DFT results

1. Pb₃Fe₃Ru₃TiHf₂ (space group Imm2, no. 44): optB86b-vdW DOS near E_F (about ±0.4 eV) 0.480 states/eV per atom
2. SnLiSb (space group P3m1, no. 156): vdW-DF-C09 (remark: doubtful: it relaxed to a cell whose proportions differ from the given one's by over 8%) E_form -0.20 eV per atom
3. Lu₄Si₃GeO₁₄ (space group Pm, no. 6): PBEsol (remark: without LO-TO splitting) ω_max(Γ) 1010 1/cm
4. Tl₂ZnSe₄ (space group I-42m, no. 121): PET-MAD-S 1.6 (machine-learned potential) shear modulus (VRH average) 16.73 GPa, Hill Young's modulus E_H 42.65 GPa, elastic stiffness coefficient c11 45.58 GPa, elastic stiffness coefficient c12 23.54 GPa, elastic stiffness coefficient c13 25.81 GPa, elastic stiffness coefficient c33 42.48 GPa
5. InCdRhIr (space group F-43m, no. 216): HSE06 elastic stiffness coefficient c44 105.4 GPa, ν_VRH 0.311, longitudinal sound velocity v_l (polycrystalline) 4.607 km/s, polycrystalline transverse sound velocity 2.415 km/s, Debye temperature Θ_D from the average sound velocity 316.8 K
6. Ga₂AgSc₃ (space group P4/mmm, no. 123): rev-vdW-DF2 (remark: doubtful: it includes the strain energy of another functional's geometry) E_form -0.52 eV per atom
7. ZnO (space group I4cm), -3% biaxial strain in the (110) plane: Tersoff (force field) (remark: doubtful: it relaxed to a cell whose proportions differ from the given one's by over 8%) average volume per atom 13.8 Å³ per atom; vs experimental value: unstrained ZnO (P63mc): volume = 11.90 Å³/atom (298 K, diffraction)
8. PdFe₇ (space group Im-3m, no. 229): HSE06 E_form -0.09 eV per atom